1. TiNbSi4 (No. 22), under biaxial strain of +0.5% in the (100) plane: GGA-PBEsol cell parameter a 4.769 Å, b 8.285 Å, unit-cell parameter c 8.627 Å, crystallographic density Dx 4.932 g/cm3, nearest-neighbor distance averaged over all atoms 2.544 Å, shortest Nb–neighbor distance in the first coordination shell 2.585 Å
2. AgSbS2 (silver antimony disulfide) (No. 160): GGA-PBEsol crystallographic density Dx 5.343 g/cm3, nearest-neighbor distance averaged over all atoms 2.529 Å, cell parameter a 3.871 Å, unit-cell parameter c 21.10 Å, average distance from the Sb site to its 6 nearest neighbors 2.767 Å [experiment: AgSbS2 (miargyrite, C2/c): density = 5.25 g/cm³ (specific gravity of mineral)]
3. cadmium thiochromite thiospinel: PBE0 max. atomic spin moment ms 2.872 Bohr magnetons [experiment: ordered moment = 3 μB (normal cubic spinel, single crystal, for Cr, 2 K, SQUID magnetometry)]
4. ThTi2O6 (C2/c), +1% uniaxial strain along [010], other dimensions held: GGA-PBEsol conduction-band effective mass 2.88 mₑ
5. Lu2S3 (R-3c): GGA-PBEsol hole eff. mass (directional harmonic avg.) 0.482 mₑ
6. SnGe2Si3N8 (No. 6), under biaxial strain of -2.4% in the (010) plane: HSE06@PBE calculated bandgap energy 3.87 eV
7. Ti3Mn3InSb (No. 38): r²SCAN (remark: doubtful) D(E) averaged from about 0.2 eV below to about 0.2 eV above EF 0.737 states/eV per atom, spin polarization near the Fermi level 1.44 %, max. atomic spin moment ms 3.291 Bohr magnetons
8. Rb2PtC2 (P-3m1): GGA-PBEsol lowest optical-branch frequency at the BZ center (negative for an imaginary mode) 37.13 cm-1
9. ordered Ga1.5Al0.5O3 (No. 146), under uniaxial strain of +3.6% in the [11-20] direction: SevenNet-l3i5 (machine-learned potential) strain energy per atom 10.48 meV per atom, axial stress under uniaxial loading (tensile positive) 9.582 GPa
10. Mg3Cu2O5 (No. 166): MACE-MPA-0 (machine-learned potential) elastic modulus C11 177.1 GPa, elastic modulus C12 213.6 GPa, elastic modulus C13 98.69 GPa, elastic modulus C33 279.6 GPa, elastic modulus C44 -239.6 GPa
11. WNbSi2 (No. 166): PET-OMat-S (machine-learned potential) atomic volume 16.5 Å^3/atom
12. ScPbPBr2 (No. 187), pressurized to 3 GPa: LDA lowest optical-branch frequency at the BZ center (negative for an imaginary mode) -153.5 cm-1